First-principles data

[DFT (LDA)] PtTa (space group P4/nmm): enthalpy of formation = -0.6 eV/atom
[DFT (LDA)] Ga2Sb2SeTe5 (space group Cm) (remark: doubtful): CBM effective mass = 0.28 m_0
[DFT (LDA)] Fe4Pt5 (space group I4/mmm) (remark: doubtful: it includes the strain energy of another functional's geometry): enthalpy of formation = 0.0 eV/atom
[MACE-MPA-0 (machine-learned potential)] NiRh4 (space group I4/m): volume = 14 Å3/atom
[DFT-r2SCAN] MgS3TeZn3 (space group P3m1): volume = 23 Å3/atom
[AM05] stannite Cu2HgSe4Sn (space group I-42m): enthalpy of formation = -0.2 eV/atom
[GW (G₀W₀@r2SCAN)] MgS2 (space group Pa-3), -1% (001) biaxial strain: calculated bandgap energy = 4.3 eV
[DFT-r2SCAN] tetragonal NbO4Y (space group I41/a), +1.6% (001) biaxial strain: volume = 13 Å3/atom [measured: unstrained NbO4Y (C2/c): volume = 12.36 Å³/atom (diffraction)]
[HSE06+D3] Cl3Si (space group R-3) (remark: without LO-TO splitting): ω_max(Γ) = 621 1/cm
[DFT-PBEsol] BeS2Zn (space group P-4m2), 3 GPa (remark: without LO-TO splitting): ω_max(Γ) = 589 1/cm
[HLE16] GaI4Li2Na (space group I4/mmm): directionally averaged hole effective mass (harmonic mean) = 0.394 m_0
[DFT-r2SCAN] MoRh2 (space group Immm): minimum optical phonon frequency ω_min at the Γ point (imaginary modes negative) = 135.8 1/cm
[PBEsol+U+SOC] Li2NiO2 (space group P-3m1): net magnetization = 0.4 μB per atom
[DFT-r2SCAN] AlInN4Sc2 (space group P3m1), 12 GPa: volume = 12 Å3/atom
[rMS-RPBEl] BaClKSe (space group P4/mmm) (remark: doubtful): directionally averaged hole effective mass (harmonic mean) = 0.599 m_0
[DFT-r2SCAN] AsCs4Hg2P (space group P-6m2): volume = 40 Å3/atom
[DFT-r2SCAN] AgPdSn (space group Amm2): volume = 18 Å3/atom
[DFT-PBEsol] NaO3 (space group P21): near-Fermi-level density of states (DOS, window half-width ≈ 0.2 eV) = 1.157 states/eV per atom
[DFT (LDA)] MnHgCl2 (space group C2/m), +0.8% biaxial strain in the (010) plane: net magnetization = 0.0 μB per atom
[PET-MAD-S 1.6 (machine-learned potential)] Al6PAs5 (space group C222): minimum optical phonon frequency ω_min at the Γ point (imaginary modes negative) = 97.06 1/cm, lattice thermal conductivity at 300 K, averaged over x, y and z = 52.00 W/m-K, lattice thermal conductivity (κxx + κyy + κzz)/3 at 300 K with one isotope per element = 52.00 W/m-K
[HSE12s] CN2Ta2V4 (space group C2): calculated bandgap energy = 0.0 eV
[DFT-r2SCAN] Hg4Pb2S3Se3 (space group P1), biaxially strained by +3% in the (001) plane, cell otherwise fixed: average distance from each atom to its closest neighbor = 2.635 Å, smallest first-neighbour distance of sulfur = 2.566 Å, longest S bond length in the first coordination shell = 3.173 Å
[DFT-PBEsol] As2BGa (space group R3m), -0.5% (10-10) biaxial strain: calculated smallest valence-to-conduction band gap at the same k-point = 0.314 eV
[DFT-r2SCAN] As2GaIn3PSb (space group Cm): average nearest-neighbor distance around P (CN = 4) = 2.562 Å, average nearest-neighbor distance around Sb (CN = 4) = 2.761 Å
[DFT-r2SCAN] AlBa2O6Ta (space group Fm-3m): minimum optical phonon frequency ω_min at the Γ point (imaginary modes negative) = 140.6 1/cm
[CAM-B3LYP] InGa2P3 (space group I-4m2), at 8 GPa: calculated smallest valence-to-conduction band gap at the same k-point = 5.276 eV
[MGGAC] Al4InP2Sb3 (space group R3m): CBM effective mass = 0.22 m_0
[DFT-HSE06] Cu2STe (space group Cmc21): near-Fermi-level density of states (DOS, window half-width ≈ 0.2 eV) = 0.031 states/eV per atom
[DFT (LDA)] Al2GaN2Sb (space group P21): directionally averaged hole effective mass (harmonic mean) = 0.417 m_0
[DFT-PBEsol] Ba4SSe3 (space group Cmmm): minimum optical phonon frequency ω_min at the Γ point (imaginary modes negative) = 54.47 1/cm, average high-frequency dielectric constant = 5.376, long-wavelength refractive index n∞ averaged over polarisation directions = 2.319
[DFT-HSE06] LuScTa2O8 (space group I-4m2): volume = 14 Å3/atom
[DFT-PBEsol] C2SiZr (space group P63mc) (remark: doubtful): unit-cell parameter c = 10.84 Å